Simulation summary

compound	space group	functional	remark	result	experimental value
Mn3Rh4Sb	#139	DFT (r2SCAN)	-	electrons per atom (filled shells, Sb 5p) 3.3; band centre from the Fermi level (filled shells, Sb 5p) -5.25 eV	-
Ni2Pd5Au5	C2/m	DFT (r2SCAN)	-	mean Bader basin volume (Ni) 11.1 Å³; mean Bader basin volume (Pd) 15.2 Å³; mean Bader basin volume (Au) 17.4 Å³	-
Mg14CoFeO16	#123	r²SCAN+U	-	net moment 0.00 μB/atom	-
MgCoSn4	I4/mcm	DFT (r2SCAN)	-	mean Bader basin volume (Mg) 6.5 Å³; mean Bader basin volume (Co) 16.1 Å³; mean Bader basin volume (Sn) 26.9 Å³	-
Sc6GeTe3S2	C2/m	hybrid DFT (HSE06)	-	theoretical band gap with spin-orbit coupling 0.00 eV	-
C9H13NO2S	#4	r²SCAN+rVV10	-	bulk over shear modulus 1.95; longitudinal sound speed 3.89 km/s; transverse sound speed 2.15 km/s; mean sound speed 2.39 km/s; Debye temperature 344 K; minimum lattice thermal conductivity 1.1 W/(m K)	-
Sr2TbPaO6	#14	DFT (r2SCAN)	-	energy of formation -3.64 eV/atom	-
Pd5AlSb	#123	DFT (r2SCAN)	-	colour CIELAB (L*) 80; colour CIELAB (a*) 3; colour CIELAB (b*) 3; colour CIELAB (C*) 4	-
VMoF6	#225	hybrid DFT (HSE06)	-	theoretical band gap 2.32 eV	-
Ca2NpF8	#139	r²SCAN+U	-	site moments (Np) 2.64 μB	-
CsPmGeBr6	#149	r²SCAN+rVV10	-	distance to the next valence band 0.95 eV	-
HfTiB3	#63	DFT (r2SCAN)	-	elastic constant (C11) 454 GPa; elastic constant (C12) 111 GPa; elastic constant (C13) 108 GPa; elastic constant (C22) 544 GPa; elastic constant (C23) 57.6 GPa; elastic constant (C33) 595 GPa	-
Zr3Mn2Fe	P4/mmm	DFT (r2SCAN)	-	interband ε2 (3 eV) 14; interband ε2 (5 eV) 9.9	-
C19H18O	C2	r²SCAN+rVV10	-	mean Bader basin volume (C) 10.6 Å³; mean Bader basin volume (H) 6.1 Å³; mean Bader basin volume (O) 17.0 Å³	-
FeCo3Sb12	#148	DFT (r2SCAN)	-	theoretical band gap 0.00 eV	-
FePtCu	#44	DFT (r2SCAN)	-	energy of formation -0.21 eV/atom	-
HfRh6Ge4	#187	DFT (r2SCAN)	metallic, and in good metals electrons carry most of the heat	bulk over shear modulus 2.89; longitudinal sound speed 5.29 km/s; transverse sound speed 2.58 km/s; mean sound speed 2.89 km/s; Debye temperature 349 K; minimum lattice thermal conductivity 0.96 W/(m K)	-
BiSnSe	#8	r²SCAN+rVV10	-	states at the Fermi level 0.016 per eV per atom	-
Ni4CuSb	#12	DFT (r2SCAN)	-	shear modulus 63.3 GPa; Young's modulus 171 GPa; Poisson ratio 0.35; density 9.65 g/cm³; hydrostatic bulk modulus 187 GPa; universal anisotropy index 0.79	-
Sc2NbRu5Si2	#127	DFT (r2SCAN)	-	field gradient Vzz (Sc) -2.13 ×10²¹ V/m²; field gradient's asymmetry (Sc) 0.60; quadrupole coupling size (Sc) 11.3 MHz; highest NQR line (Sc) 2.33 MHz; field gradient Vzz (Nb) -1.65 ×10²¹ V/m²; field gradient's asymmetry (Nb) 0.00	-
C4H5O4NS	#2	r²SCAN+rVV10	-	volume 9.7 Å³/atom	volume 10.29 Å³/atom (150 K, diffraction)
Ba2Pt7Al12	P-6	DFT (r2SCAN)	-	absorption of a small sphere in water (400 to 700 nm) 18 μm²/μm³; absorption of a small sphere in water (700 to 1350 nm) 4.9 μm²/μm³	-
C2H4CdCl2N4	#14	r²SCAN+rVV10	-	bulk over shear modulus 2.15; longitudinal sound speed 4.08 km/s; transverse sound speed 2.18 km/s; mean sound speed 2.44 km/s; Debye temperature 316 K; minimum lattice thermal conductivity 0.89 W/(m K)	-
C6H6N4S2	#14	r²SCAN+rVV10	-	mean Bader charge (C) 0.43 e; mean Bader charge (H) 0.35 e; mean Bader charge (N) -1.29 e; mean Bader charge (S) 0.23 e	-